Computed values

NaSc(CO3)2 (R-3, #148) (spin-restricted) was studied in r²SCAN, where its theoretical smallest valence-to-conduction band separation at the same k-point equals 4.78 eV. Within HSE06, Cs2ThUSe6 (Fm-3m, #225) is found to have a theoretical smallest valence-to-conduction band separation at the same k-point of 1.31 eV. Within PBE, RbSmO2 (R-3m, #166) is found to have a V/N of 18.6 Å^3/atom. In experiments on RbSmO2 (R-3m), the volume is 18.23 Å³/atom (diffraction). iron phosphate (C2, #5) was studied in HSE06, where its theoretical smallest valence-to-conduction band separation at the same k-point equals 4.33 eV. Within HSE06, TlBa2TaO6 (Fm-3m) is found to have a theoretical smallest valence-to-conduction band separation at the same k-point of 4.17 eV. LuYBr6 (R-3, #148) was studied in r2SCAN+rVV10, where its mass per unit volume equals 4.92 g/cm3, its ΔE vs. competing phases equals 38 meV atom⁻¹ and its cohesive energy equals 4.29 eV per atom. Within r2SCAN+rVV10, USbN (P4/nmm, #129) is found to have a V/N of 21.1 Å^3/atom. Within r2SCAN+U, NiSbO3F (Cc, #9) is found to have a V/N of 11.2 Å^3/atom. ordered Mg0.5Hg0.5F2 (Cmmm, #65) was studied in r²SCAN, where its theoretical E_g equals 2.74 eV. B2P3 (Pm, #6) was studied in r2SCAN+rVV10, where its magnetic moment per atom equals 0.00 μB/atom. Within HSE06, Cs3Sn2Br9 (P3m1, #156) is found to have a theoretical smallest valence-to-conduction band separation at the same k-point of 1.37 eV. Ta7C6 (R-3) was studied in PBE, where its E_form equals -0.62 eV per atom. LiFe3As2 (P4mm) was studied in PBE, where its E_form equals -0.23 eV per atom. Within r²SCAN, RbNi4As2 (R-3m, #166) is found to have a magnetic moment per atom of 0.00 μB/atom. Be2AsI (Pmmn, #59) was studied in r2SCAN+rVV10, where its mass per unit volume equals 4.25 g/cm3 and its cohesive energy equals 3.37 eV per atom. In2TiBr6 (P4/mnc, #128) (gap: HSE06, wavelength: 589, thickness: 500) was studied in r2SCAN+rVV10 with independent particles and HSE06's gap, where its spread in the absorption edge across light polarizations equals 0.19 eV, its absorption coefficient at 589 nm equals 2.46 per μm, its theoretical maximum solar cell efficiency for a film 500 nm thick equals 21.0 % and its ε_∞ (IPA) equals 6.20. cubic antiperovskite Na3OCl was studied in PBE, where its mass per unit volume equals 2.14 g/cm3, its ΔE vs. competing phases equals -4 meV atom⁻¹ and its cohesive energy equals 3.02 eV per atom. La2Cr2As2O3 (I4/mmm) was studied in r²SCAN, where its E_form equals -2.27 eV per atom. cubic perovskite lithium barium fluoride (start: r²SCAN) was studied in G0W0@r2SCAN, where its lowest direct r2SCAN+G0W0 bandgap equals 10.87 eV and its lowest direct bandgap relative to the fundamental bandgap (one-shot GW from r2SCAN) equals 0.00 eV. In experiments on it, the band gap is 9.8 eV. Within r²SCAN, RbPt2Ge2 (I4/mmm, #139) is found to have an E_form of -0.48 eV per atom. zinc telluride (F-43m, #216) was studied in r²SCAN, where its V/N equals 28.6 Å^3/atom. Measurements on it find a volume of 28.08 Å³/atom (diffraction). Within r2SCAN+rVV10, Na3WBr6 (R-3, #148) is found to have a mass per unit volume of 4.35 g/cm3, a ΔE vs. competing phases of 90 meV atom⁻¹ and a cohesive energy of 3.28 eV per atom. Si2O3BrCl (P1, #1) was studied in rev-vdW-DF2, where its magnetic moment per atom equals 0.00 μB/atom. Within r2SCAN+U, FeP2O6 (I4122) is found to have a maximum local moment m_max of 3.42 μ_B, a saturation magnetisation μ_0M_s of 0.00 T and an energy gain of the FM state over the most stable alternative spin configuration of -1 meV per magnetic atom.